{"compound": "Zr₄CN₃", "space_group": "R3̄m", "method": "r2SCAN", "density of states within about 0.2 eV of the Fermi level [states/eV per atom]": 0.285}
{"compound": "BaCaTi2O6", "space_group": "Fm-3m", "method": "MACE-MPA-0+D3(BJ) (machine-learned potential)", "shear modulus (Hill average) [GPa]": 112.1, "Young's modulus (Hill average) [GPa]": 280.1, "elastic constant C11 [GPa]": 327.4, "elastic constant C12 [GPa]": 115.5, "elastic constant C44 [GPa]": 116.5, "Poisson's ratio (Hill average)": 0.249}
{"compound": "BiSbTe₃", "space_group": "C2", "method": "LDA", "energy of formation [eV per atom]": -0.05}
{"compound": "Ga₃AlP₃Sb", "space_group": "Pmm2", "method": "PBEsol", "remark": "doubtful", "mean electron mass [electron masses]": 0.17}
{"compound": "scandium titanium oxide Sc₃TiO₆", "space_group": "P6̄2m", "method": "SevenNet-l3i5 (machine-learned potential)", "lowest optical phonon at the zone centre (negative if imaginary) [cm⁻¹]": 150.8}
{"compound": "A15 Mo₃Pt", "space_group": "Pm3̄n", "system": "-2.4% uniaxial strain along [111]", "method": "EAM (force field)", "energy relative to the unstrained cell [meV/atom]": 6.842, "uniaxial stress, positive in tension [GPa]": -5.550}
{"compound": "PtSn₃S₅Se₃", "space_group": "Pm", "method": "MACE-MPA-0+D3(BJ) (machine-learned potential)", "lowest optical phonon at the zone centre (negative if imaginary) [cm⁻¹]": 25.40}
{"compound": "TiTaCo₃Al₃ intermetallic", "space_group": "Pmm2", "method": "r2SCAN", "density of states within about 0.2 eV of the Fermi level [states/eV per atom]": 0.834}
{"compound": "cobalt selenide CoSe", "space_group": "P6₃/mmc", "method": "r2SCAN", "density of states within about 0.2 eV of the Fermi level [states/eV per atom]": 0.799, "mean Fermi velocity [10⁵ m/s]": 3.083}
{"compound": "tantalum vanadium nitride TaVN₂", "space_group": "P6̄m2", "system": "on the lattice of TaNbN2", "method": "PBE", "remark": "doubtful", "density of states within about 0.2 eV of the Fermi level [states/eV per atom]": 0.085}
{"compound": "MoSSe", "space_group": "P6₃mc", "method": "PBE", "calculated band gap [eV]": 0.67, "experiment": "MoSSe (P3m1): optical gap 1.78 eV (film, 1 layer, 0 K, photoluminescence of the neutral exciton)"}
{"compound": "In₅PS₄Cl₂", "space_group": "Amm2", "method": "PBE", "remark": "without LO-TO splitting", "top optical phonon [cm⁻¹]": 502}